{"formula": "α-Cs3Sb2Cl9", "sg": "P321", "case": "r2SCAN+rVV10 optimized structure", "xc": "r2SCANh", "calculated least direct gap [eV]": 3.05, "experiment": "Cs3Sb2Cl9 (orthorhombic beta phase, Pnma): optical gap 2.86 eV (UV-vis absorption)"}
{"formula": "orthorhombic Ba2YCu3O7", "xc": "DFT (PBE)", "isotropic shear modulus [GPa]": 53.9, "isotropic Young's modulus [GPa]": 139, "isotropic Poisson's ratio": 0.289, "elastic constant C11 [GPa]": 210, "elastic constant C12 [GPa]": 116, "elastic constant C13 [GPa]": 60.3, "experiment": "shear modulus 63.09 GPa (powder, 0 K, ultrasonic pulse-echo), Young's modulus 182 GPa (orthorhombic, 300 K, self-flux grown, AFM force spectroscopy), Poisson's ratio 0.163 (4.2% porosity, nominal oxygen content)"}
{"formula": "monoclinic double perovskite Sr2InNbO6", "xc": "HSE06+D3", "electronic permittivity": 4.09}
{"formula": "zinc-blende InP", "sg": "F-43m", "case": "on the r2SCAN+rVV10 structure", "xc": "RPA", "cohesive energy [eV per atom]": 3.22, "experiment": "cohesive energy 3.48 eV per atom"}
{"formula": "TiCoSn", "sg": "F-43m", "xc": "r2SCANh", "spin moment of Ti [μB]": 0.36, "spin moment of Co [μB]": 1.74}
{"formula": "rock-salt MnO", "case": "geometry optimized at the r²SCAN+U level", "xc": "PBE0", "calculated band gap [eV]": 3.62, "experiment": "band gap 3.7 eV"}
{"formula": "CaMgSiO4 olivine", "xc": "revPBE+D3", "calculated band gap [eV]": 4.96}
{"formula": "Co3Al2Si3O12", "sg": "Ia-3d", "xc": "optB88-vdW", "spin moment of Co [μB]": 2.55}
{"formula": "CsCl-type TmAu", "sg": "Pm-3m", "xc": "r2SCAN0", "volume [Å³ per atom]": 21.8, "experiment": "volume 21.73 Å³/atom (diffraction)"}
{"formula": "B2 LaMg", "sg": "Pm-3m", "xc": "r2SCANh", "formation energy [eV per atom]": -0.15, "experiment": "formation enthalpy -5.7 kcal/mol (298 K)"}
{"formula": "B1 LiBr", "xc": "DFT (PBE)", "highest phonon at Γ with LO-TO splitting [cm⁻¹]": 321, "LO phonon at Γ [cm⁻¹]": 321, "experiment": "zone-centre LO phonon 324 cm⁻¹"}
{"formula": "CsCl-type HoRh", "xc": "rVV10", "formation energy [eV per atom]": -0.91, "experiment": "formation enthalpy -174 kJ/mol (298 K, high temperature calorimetry)"}
{"formula": "CaWO4", "sg": "I41/a", "xc": "r2SCAN+D3", "remark": "of the electrons alone, at long wavelengths", "refractive index": 1.91, "birefringence": 0.0122, "experiment": "refractive index 1.9 (scheelite, at 589 nm), size of the birefringence 0.017 (scheelite, at 589 nm)"}
{"formula": "CdSiP2 chalcopyrite", "xc": "optB88-vdW", "isotropic shear modulus [GPa]": 39.0, "isotropic Young's modulus [GPa]": 99.8, "isotropic Poisson's ratio": 0.280, "elastic constant C11 [GPa]": 116, "elastic constant C12 [GPa]": 54.5, "elastic constant C13 [GPa]": 60.5}
{"formula": "NaCrSi2O6", "sg": "C2/c", "xc": "r2SCAN meta-GGA", "lattice constant b [Å]": 8.705, "lattice constant c [Å]": 5.277, "cell angle β [degrees]": 107.70, "experiment": "a = 9.572, b = 8.709, c = 5.268 Å (single crystal, single-crystal X-ray diffraction, on the paper's own axes)"}
{"formula": "jacobsite (MnFe2O4)", "xc": "vdW-DF2", "lattice constant a [Å]": 8.599, "experiment": "a = 8.51 Å (spinel, ceramic, fired at 1330 C in air)"}